First-principles data

Calculations on strontia (SrO) (space group Fm-3m, No. 225) (in the unit cell of BaO) with DFT (r2SCAN) yield a hole effective mass m_h* harmonically averaged over directions of 0.969 m0. Calculations on ordered Hg0.25Zn0.75S (space group P-4m2, No. 115) ((001) biaxial strain, ε = +2.4%) with Stillinger-Weber (force field) yield a total energy per atom referenced to zero strain of 7.378 meV per atom and an avg. in-plane stress (+ = tension) of 2.421 GPa. Calculations on FePt2Ni (space group Pmmm, No. 47) (uniaxial [001] strain of +1.2%) with EAM (force field) yield a total energy per atom referenced to zero strain of 0.805 meV per atom and a uniaxial tensile stress (negative in compression) of 1.640 GPa. With DFT-PBEsol, we obtain for Ni6As2P (space group P-6, No. 174) ((0001) biaxial strain, ε = +2.25%) an average volume per atom of 11.8 Å^3/atom. Calculations on CdZn3O4 (space group P-43m) with MACE-MPA-0+D3(BJ) (machine-learned potential) yield an enthalpy of formation of -1.45 eV per atom. Calculations on KLaTi2O6 (space group I-42m) (-1% uniaxial strain along [001]) with DFT-PBEsol yield a total energy per atom referenced to zero strain of 1.062 meV per atom and a uniaxial tensile stress (negative in compression) of -2.748 GPa. Calculations on 1T-titanium(IV) sulfide (space group P-3m1, No. 164) with DFT (LDA) (remark: without LO-TO splitting) yield a top zone-centre optical mode of 393 cm^-1. With DFT-PBEsol, we obtain for LaYPt4Si4 (space group Cmmm, No. 65) (uniaxial [100] strain of -1%) a mean density of states in a window of roughly ±0.2 eV centred on E_F of 0.367 states/eV per atom, a total energy per atom referenced to zero strain of 0.444 meV per atom and a uniaxial tensile stress (negative in compression) of -0.703 GPa. Calculations on bismuth ruthenate pyrochlore ((001) biaxial strain, ε = +0.5%) with PET-OMat-S+D3(BJ) (machine-learned potential) yield an average volume per atom of 12.6 Å^3/atom. With LAK, we obtain for delta-TaN (space group Fm-3m) an average volume per atom of 10.9 Å^3/atom. As measured, TaN (P6/mmm) has a volume of 11.28 Å³/atom (diffraction). Calculations on Ni2AuIn3 (space group Cmmm, No. 65) with PET-OMat-S (machine-learned potential) yield an enthalpy of formation of -0.18 eV per atom. Calculations on magnesium antimonide (Mg3Sb2) (space group Pn-3m, No. 224) with DFT (LDA) yield an enthalpy of formation of -0.24 eV per atom. In the lab, Mg3Sb2 (P-3m1) shows a formation enthalpy of -71.7 kcal/mol (298 K).